Calculated properties

Formula & Space group & Case & Functional & Remark & Result & expt. \\
\hline
orthorhombic HMnNiO$_3$ & No. 36 & neutral nickel monovacancy, 24-atom cell & PBEsol+DMFT & - & long-time d-shell moment in the paramagnet (maximum over sites) 3.878 μ_B; largest instantaneous d-shell magnetic moment 3.963 μ_B & - \\
cubic magnesium methanide (Mg$_2$C) & No. 225 & selenium on the magnesium site, 6.25% Se & hybrid DFT (HSE06) & - & calculated maximum gap around the Fermi energy 0.794 eV; calculated energy gap between occupied and unoccupied states 0.794 eV & - \\
trigonal Au$_3$In$_3$PdSn$_3$ & No. 156 & neutral tin antisite on the gold site (next to 1 Au, 1 In and 6 Sn), 30-atom cell, from the pure elements & PET-MAD-S 1.6 (machine-learned potential) & - & formation energy 1.0 eV & - \\
BaLiCuAs2 & P4/nmm & - & HSE03 & - & mean density of states in a window of roughly ±0.4 eV centred on E$_F$ 0.326 states/eV per atom & - \\
tetragonal HfN$_5$NbZr$_3$ & No. 107 & selenium on the nitrogen site (next to 4 Hf, 1 Nb and 1 Zr), 1 in 25 & TM & - & mean density of states in a window of roughly ±0.4 eV centred on E$_F$ 0.346 states/eV per atom & - \\
hcp Ba & P63/mmc & neutral Ba vacancy, 36-atom cell & DFT (r2SCAN) & - & mean density of states in a window of roughly ±0.4 eV centred on E$_F$ 1.768 states/eV per atom & - \\
tetragonal stannous selenide (SnSe) & No. 87 & (1 1 0) face, 12.1 Å film & GW (G₀W₀@r2SCAN) & - & calculated direct band gap 2.461 eV & bulk SnSe (orthorhombic layered Pmcn, Pnma): smallest direct gap 1.05 eV (300 K, polarised white-light reflection/transmission) \\
Na3As-type trisodium phosphide & - & - & DFT (r2SCAN) & - & length of lattice vector a 4.917 Å; lattice parameter c 8.761 Å; mass density 1.809 g/cm^3; mean nearest-neighbor separation 2.869 Å; shortest interatomic contact 2.839 Å & a = 4.98, c = 8.797 Å (Na3As type), density 1.74 g/cm³ (hexagonal, calculated density) \\
monoclinic Ag$_4$CdGe$_2$S$_7$ & No. 9 & nickel on the silver site (site 4 of 4), 1 in 8 & PET-OMat-S (machine-learned potential) & - & substitutional energy 0.4 eV & - \\
La3CoBi & I4/mcm & (100) surface, 14.9 Å film & DFT (r2SCAN) & - & mean density of states in a window of roughly ±0.2 eV centred on E$_F$ 0.705 states/eV per atom & - \\
Cd2SnSeS3 & P1 & - & DFT (r2SCAN) & - & hole conductivity effective mass (directional harmonic mean) 0.432 mₑ; mixing energy relative to Cd$_2$SnSe$_4$ and Cd$_2$SnS$_4$ in the I$\bar{4}$ structure 1.645 meV per atom & - \\
tetragonal HfPtSr & No. 129 & - & DFT (LDA) & doubtful: it includes the strain energy of another functional's geometry & E$_f$ -0.7 eV atom⁻¹ & - \\